Calculated properties

When monoclinic SnGeSiN4 in P2_1/m, #11 is calculated with PET-MAD-S 1.6 (machine-learned potential), the V/N is 13.0 Å³ per atom. We ran PET-OMAD-S (machine-learned potential) on ZnSnPAs in Cc and found that its V/N is 23.6 Å³ per atom. When trigonal aluminum gallium arsenide (AlGaAs2) in P3m1, #156 is calculated with GFN1-xTB (tight binding), the V/N is 22.8 Å³ per atom. When ZnSiN2 in P3m1 is calculated with PBE, the V/N is 10.8 Å³ per atom. We ran rSCAN on tetragonal Al2SbAs in P-4m2, #115 and found that its V/N is 26.1 Å³ per atom. We ran optB88-vdW on tetragonal BiSrS2F in P4/nmm, #129 and found that its V/N is 23.4 Å³ per atom. In the lab, BiSrS2F (P4/nmm) shows a volume of 22.98 Å³/atom (300 K, diffraction). When trigonal Sn3SiC4 in P3m1, #156 is calculated with PET-OMat-S (machine-learned potential), the V/N is 15.0 Å³ per atom. We ran PET-OMat-S (machine-learned potential) on CoNi2B3 in C2/m and found that its V/N is 7.9 Å³ per atom. When AlGaPAs in I212121 is calculated with PET-MAD-S 1.6+D3(BJ) (machine-learned potential), the V/N is 21.3 Å³ per atom. When Ge2SnN4 in Pm is calculated with PBEsol, the V/N is 13.7 Å³ per atom. We ran SevenNet-0 (machine-learned potential) on monoclinic SnZrGeSiO8 in Pm, #6 and found that its V/N is 10.8 Å³ per atom. When monoclinic In4Ga3BAl2Sb10 in C2, #5 is calculated with PET-OMat-S (machine-learned potential), the V/N is 31.1 Å³ per atom. When monoclinic Nb6C5 is calculated with PBE, the V/N is 12.2 Å³ per atom. When it is measured, the volume is 12.00 Å³/atom (diffraction). We ran PET-OMat-S (machine-learned potential) on orthorhombic WVGe2Si2 in Cmmm, #65 and found that its V/N is 14.2 Å³ per atom. When monoclinic Cd3STe2 in Cm, #8 is calculated with Stillinger-Weber (force field), the V/N is 30.7 Å³ per atom. When rhombohedral scandium indium nitride (ScInN2) in R-3m, #166 is calculated with PBE, the V/N is 12.3 Å³ per atom.